First-principles data

Q: What does r2SCAN+rVV10 give for F8SeTi [P-1]?
A: The volume per atom is 14.0 Å3/atom.

Task: estimate the r²SCAN result for TaW2Ge [Ama2].
Answer: volume per atom 15.8 Å3/atom

Q: What does r2SCAN+rVV10 give for RuTaO5 [Cc]?
A: The volume per atom is 11.2 Å3/atom.

Task: estimate the r2SCAN+rVV10 result for Mg3TiSe5 [C2/c].
Answer: volume per atom 21.4 Å3/atom

Measurements on Bi2O3 (P-421c) find a volume of 16.88 Å³/atom (diffraction).
Task: estimate the r²SCAN result for bismuth trioxide [P6_4].
Answer: volume per atom 28.2 Å3/atom

Q: What does r²SCAN give for CCsTe2V2 [P4/mmm]?
A: The volume per atom is 24.9 Å3/atom.

Task: estimate the r²SCAN result for the barium copper oxide Ba3Cu2O5 [P222_1].
Answer: volume per atom 18.0 Å3/atom

Q: What does r2SCAN+rVV10 give for the zinc aluminum tin oxide ZnAl2SnO5 [C2/m]?
A: The volume per atom is 11.3 Å3/atom.

When Co2N (Pnnm) is measured, the volume is 9.52 Å³/atom (diffraction).
Task: estimate the r²SCAN result for dicobalt nitride [P-4m2].
Answer: volume per atom 10.0 Å3/atom

Task: estimate the r²SCAN result for the barium magnesium cobalt nitride BaMgCo2N2 [P4_2/mcm].
Answer: volume per atom 15.6 Å3/atom

Measurements on Mn3B7O13I (Pca21) find a volume of 9.79 Å³/atom (diffraction).
Task: estimate the r2SCAN+U result for cubic Mn-I boracite (Mn3B7O13I).
Answer: volume per atom 9.7 Å3/atom

Q: What does r²SCAN give for the silver cadmium aluminum oxide AgCd2AlO4 [I-42m]?
A: The volume per atom is 14.3 Å3/atom.

Q: What does r2SCAN+rVV10 give for Bi2Ca2O12P2Si [P1]?
A: The volume per atom is 14.0 Å3/atom.

Task: estimate the r²SCAN result for the magnesium niobium nitride Mg2NbN3 [Cmme].
Answer: volume per atom 13.0 Å3/atom

Experimentally, SrGa4O7 (C2/c) has a volume of 14.11 Å³/atom (diffraction).
Q: What does r2SCANh give for the strontium gallium oxide SrGa4O7 [P6_3/m]?
A: The volume per atom is 12.3 Å3/atom.

Q: What does HSE06 give for HO10V4 [Aem2]?
A: The volume per atom is 13.1 Å3/atom.